{"formula": "trigonal ScAuSSe", "sg": "P3m1", "xc": "PET-MAD-S 1.6+D3(BJ) (machine-learned potential)", "volume [A^3/atom]": 24}
{"formula": "KO3Cl phase II", "sg": "R3m", "xc": "DFT (r2SCAN)", "volume [A^3/atom]": 16, "measured": "KO3Cl (P21/m): volume 17.05 Å³/atom (diffraction)"}
{"formula": "orthorhombic nickel arsenide (NiAs)", "sg": "Cmc2₁", "xc": "PET-OMat-S (machine-learned potential)", "remark": "doubtful", "volume [A^3/atom]": 14, "measured": "volume 14.27 Å³/atom (diffraction)"}
{"formula": "trigonal Mg₃O₂Se", "sg": "P3̄m1", "xc": "SevenNet-l3i5 (machine-learned potential)", "volume [A^3/atom]": 13}
{"formula": "monoclinic NbTaO₅", "sg": "P2/m", "xc": "DFT (PBE)", "volume [A^3/atom]": 17}
{"formula": "orthorhombic GaPt₂Sb", "sg": "Pmn2₁", "xc": "PET-OMat-S (machine-learned potential)", "volume [A^3/atom]": 18}
{"formula": "cubic Zn₂AgCd", "sg": "Fm3̄m", "xc": "DFT (PBEsol)", "volume [A^3/atom]": 16}
{"formula": "tetragonal AlPt₃", "sg": "I4/mcm", "xc": "PET-OMAD-S (machine-learned potential)", "volume [A^3/atom]": 15}
{"formula": "CaMg2Sb2", "sg": "P-3m1", "xc": "DFT (PBEsol)", "volume [A^3/atom]": 28, "measured": "volume 28.51 Å³/atom (diffraction)"}
{"formula": "hexagonal tin (Sn)", "sg": "P6₃/mmc", "xc": "MACE-MPA-0 (machine-learned potential)", "volume [A^3/atom]": 36, "measured": "Sn (I41/amd): volume 27.05 Å³/atom (diffraction)"}
{"formula": "orthorhombic InAgRb₂Br₃Cl₃", "sg": "Fmm2", "xc": "revPBE+D3(BJ)", "volume [A^3/atom]": 31}
{"formula": "monoclinic Hg₃CdZn₂Te₆", "sg": "Cm", "xc": "Stillinger-Weber (force field)", "volume [A^3/atom]": 32}
{"formula": "tetragonal ordered Sc₀.₅In₀.₅N", "sg": "P4/mmm", "xc": "DFT (r2SCAN)", "volume [A^3/atom]": 12}
{"formula": "orthorhombic ordered Ta₀.₅Nb₀.₅", "sg": "Cmmm", "xc": "MACE-MPA-0 (machine-learned potential)", "volume [A^3/atom]": 18}
{"formula": "tetragonal SnHgCaSr", "sg": "I4̄m2", "xc": "DFT (PBE)", "volume [A^3/atom]": 31}
{"formula": "orthorhombic platinum silicide", "xc": "PET-OMAD-S (machine-learned potential)", "volume [A^3/atom]": 15, "measured": "volume 14.95 Å³/atom (diffraction)"}